DFT results

When CdTe₂ [Pnnm] is calculated with r²SCAN, the total magnetic moment per atom is 0.0 μB per atom. When Hf2TaPt6 [P4/mmm] is calculated with r2SCAN, with independent particles, the thin-film extinction coefficient (k) at λ = 365 nm is 3.20 and the 365 nm refractive index (RI) of the film is 3.05. We ran PBEsol, quasi-harmonic to first order on monoclinic gallium oxide and found that its αL (directional mean, 300 K, PBEsol) is 5.5 10⁻⁶/K, its average linear thermal expansion coefficient from 300 to 1000 K calculated with PBEsol is 7.0 10⁻⁶/K, its PBEsol Grüneisen parameter γ at 300 K is 0.92 and its (∂P/∂T)_V at 300 K from PBEsol is 2.69 MPa/K. As measured, it has a linear thermal expansion coefficient of 7 10⁻⁶/K. We ran HSEsol, of the electrons alone, at long wavelengths on Hg₃Ga₂S₂Cl₄ [C2/m] and found that its birefringence is 0.678 and its index of refraction is 2.137. We ran AMSET without the carriers' screening of phonons (r2SCAN's bands fitted to HSE06's, with spin-orbit coupling) on Au₃TaTe₄ [P4̄3m] (temperature: 600, bands: hse06, carriers: holes, doping: 19) and found that its AMSET thermopower at 600 K for 10¹⁹ cm⁻³ hole doping is 318 μV/K, its maximum p-type power factor at 600 K from AMSET is 23.0 μW/(cm K²), its maximum p-type power factor along the best axis at 600 K from AMSET is 23.0 μW/(cm K²), its p-type power factor anisotropy at 600 K (AMSET, best-axis peak over worst-axis value at the same doping) is 1.0 and its figure of merit zT at 600 K and optimal hole doping, using an assumed value of κl is 0.87. We ran r²SCAN on ScSbO₄ [Cmmm] and found that its average sound velocity vm is 4.67 km/s, its highest acoustic velocity v_max over all propagation directions is 9.46 km/s, its minimum acoustic velocity v_min over all propagation directions is 2.72 km/s, its polycrystalline specific acoustic impedance ρv_L is 41.9 MRayl and its Cahill's glass limit of the phonon thermal conductivity at 300 K is 1.35 W/(m K). When Y₃SbTe₆ [C2/m] is calculated with r2SCAN+rVV10, the V/N is 35 A^3/atom. When Ir2B [P63/mmc] is calculated with the Boltzmann equation for a metal (on r2SCAN's electron-phonon coupling, with PBEsol's spin-orbit correction), the electron mean free path λ at 300 K (r2SCAN, with any SOC correction) is 4.6 nm, the phonon contribution to the electrical resistivity at 300 K is 15.08 micro-ohm cm, the ρ(300 K) for 8 nm × 8 nm wire (r2SCAN, SOC-corrected where applicable) is 15.8 micro-ohm cm, the Drude relaxation time at 300 K (r2SCAN, with any spin-orbit correction) is 6.3 fs, the r2SCAN electrical resistivity anisotropy ratio (max/min, including any SOC correction) is 2.22 and the minimum over directions of the phonon-limited resistivity ρ at 300 K (r2SCAN, with SOC correction if any) is 12.32 micro-ohm cm. When Cs₂Ge₂Te₅ [C2/c] is calculated with HSE06, the calculated band-gap energy is 1.7 eV. We ran HSE06 on PdSeS [Cc] and found that its calculated smallest valence-to-conduction band separation at the same k-point is 1.11 eV. In the lab, PdSeS (alloy, Pbca) shows a band gap of 0.65 eV. We ran r²SCAN on HfZr₅N₅ [C2/m] and found that its enthalpy of formation is -1.8 eV/atom. We ran r2SCAN, of the electrons alone, at long wavelengths on tetragonal dysprosium niobate and found that its birefringence is 0.068 and its index of refraction is 2.110. When CsAsTe [P4̄2₁c] is calculated with HSE06, the calculated smallest valence-to-conduction band separation at the same k-point is 2.37 eV. We ran HSE06 on Lu₁₀Bi₂Pt₂Sn₇Ge₃O₄₂ [P3̄m1] and found that its calculated band-gap energy is 4.5 eV. When BaCa₂Bi₃ [Cmmm] is calculated with rev-vdW-DF2, the V/N is 49 A^3/atom. We ran r2SCAN+rVV10 on MgP₄Te [Pc] and found that its enthalpy of formation is -0.3 eV/atom.